r2SCAN+rVV10 predicts that GeBrF [P21/c] has a magnetic moment of 0.00 μB per atom.
PBEsol, from the optical spectrum gives LiZnGe [P4/nmm] (wavelength: 633, thickness: 10) an intraband plasma frequency of 6.02 eV.
r²SCAN gives KCaH3 [Pnma] a magnetic moment of 0.00 μB per atom.
PET-OMAD predicts that Hf3Si2 [P4/mbm] has a thermal pressure coefficient at room temperature from a machine-learning potential of 3.76 MPa/K.
HSE gives Be2PdS3 [P-4m2] a calculated energy gap of 1.47 eV.
an independent-particle absorption spectrum (r2SCAN+rVV10, shifted to HSE06's gap) predicts that Y6NiI10 [P-1] has a birefringence at 589 nm of 0.333, a refractive index n (λ = 589 nm) of 2.15 and a calculated blueshift of the optical absorption onset from the electronic band gap of 0.13 eV.
DD-RSH-CAM with spin-orbit coupling gives Sr2HgS3 [C2/m] an offset of the lowest direct gap above the band gap calculated with DD-RSH-CAM of 0.47 eV.
HSE gives NiTeO4 [Cmmm] a calculated minimum direct band gap of 2.23 eV.
r²SCAN gives CaCu2S2 [P-3m1] an orientationally averaged coefficient of linear thermal expansion αL at room temperature from fully quasiharmonic r²SCAN calculations of 23.7 ×10⁻⁶ K⁻¹ and a magnitude of negative relative to positive mode contributions to the thermal expansion coefficient at room temperature (r2SCAN) of 0.0 %.
at 0 K, r2SCAN predicts that RbGeIO6 [P312] has a largest clamped electro-optic coefficient of 0.55 pm/V, a max. n³r^S of 3.0 pm/V and a best-direction ratio of clamped n³r to the dielectric constant along the field of 0.37 pm/V.
r2SCAN+rVV10 predicts that MoO3 [I23] has a ΔEf of -2.09 eV/atom. Experiment gives MoO3 (orthorhombic MoO3 type, Pnma) a formation enthalpy of -180.3 kcal/mol (298 K).
GGA-PBEsol predicts that CeNi4Si [Cmmm] has a ρph(300 K) along the most conductive axis of 16.13 micro-ohm cm, a ratio of the largest to the smallest principal resistivity of 1.75, a phonon-limited electrical resistivity at 77 K from the Ziman formula of 3.05 micro-ohm cm, a temperature coefficient of the phonon-limited resistivity at room temperature of 0.37 % per K, an electron mean free time in the Drude model at room temperature of 19.0 fs and a plasma frequency (PBEsol) of 3.50 eV.
r2SCAN+rVV10 predicts that NaPdPCl6 [P-1] has a magnetic moment of 0.00 μB per atom.
HSE predicts that CsZnPO4 [Pnma] has a calculated energy gap of 5.98 eV.
r2SCAN, of the electrons alone, at long wavelengths gives MgCN2 [P63/mmc] an index of refraction of 1.791 and a birefringence Δn of 0.506.
r²SCAN predicts that LiYbGa4 [P-6m2] has a ρ of 6.91 g/cc, a decomposition energy (negative if stable) of -40 meV per atom, a cohesive energy of 3.02 eV/atom and a N(EF) of 0.62 per eV per atom.
r²SCAN predicts that ScCu2Zn2Ga [Cmmm] has a ΔEf of -0.32 eV/atom.
r²SCAN gives FeB-type ZrGe a ρ of 7.23 g/cc, a decomposition energy (negative if stable) of -27 meV per atom, a cohesive energy of 5.66 eV/atom and a N(EF) of 0.17 per eV per atom.
PBEsol, quasi-harmonic to first order predicts that Zr3AlC2 MAX phase [P63/mmc] has a direction-averaged linear CTE at room temperature from PBEsol of 6.7 ×10⁻⁶ K⁻¹, a DFT-PBEsol average linear TEC in the range 300–1000 K of 7.5 ×10⁻⁶ K⁻¹, a GGA-PBEsol mean Grüneisen coefficient at room temperature of 1.38 and an αV BT (300 K, PBEsol) of 2.96 MPa/K. When Zr3AlC2 (P63/mmc) is measured, the linear thermal expansion coefficient is 7.6 10⁻⁶/K (polycrystal, in the basal plane, 298 to 673 K, variable-temperature XRD).
r²SCAN predicts that HfZr3 [Pm-3m] has a ΔEf of 0.08 eV/atom.
r2SCAN with independent particles and HSE06's gap, at long wavelengths gives TiNbSbO6 [P-1] an IPA birefringence Δn(0) in the static limit of 0.096 and an independent-particle refractive index in the long-wavelength limit of 2.34.
r2SCAN+rVV10 predicts that Na2AgSb [R3m] has a magnetic moment of 0.00 μB per atom.
PBEsol, from the optical spectrum gives Sc2TaAlC2 [P63/mmc] (wavelength: 633, thickness: 10) an intraband plasma frequency of 4.56 eV.
r2SCAN+D4 gives PNF2 [Cmc21] a ΔEf of -1.95 eV/atom.
HSE gives KTaO3 [Pm-3m] a calculated minimum direct band gap of 4.23 eV. In experiments on it, the smallest direct gap is 4.15 eV (295 K, spectroscopic ellipsometry).
HSE predicts that Li2Mg4O5 [R-3m] has a calculated minimum direct band gap of 5.97 eV, a ρ of 3.23 g/cc and a decomposition energy (negative if stable) of 122 meV per atom.
r2SCAN, from the Fermi surface gives Li2PdH2 [I4/mmm] an average unscreened plasma frequency of 3.28 eV.
r²SCAN gives Li3Pd2 [R-3m] a r2SCAN resistivity of a square wire of width 8 nm at room temperature of 7.1 micro-ohm cm.
r²SCAN predicts that Ra2LuPaO6 [Fm-3m] has an optical permittivity ε_opt of 4.18, a wavenumber of the lowest optical phonon at the Γ point of -72 1/cm and a maximum phonon frequency ω_max at Γ (with NAC) of 756 1/cm.
r2SCAN+rVV10 gives WO3 [I4mm] a ΔEf of -2.17 eV/atom. As measured, WO3 (P21/c) has a formation enthalpy of -201.45 kcal/mol (298 K, yellow form).
r²SCAN gives KTl2GaF6 [Fm-3m] a r2SCAN high-frequency relative permittivity of 2.74.
r2SCAN+rVV10 predicts that SnClF [P4/nmm] has a calculated Kane energy EP of the lowest direct interband transition of 0.00 eV.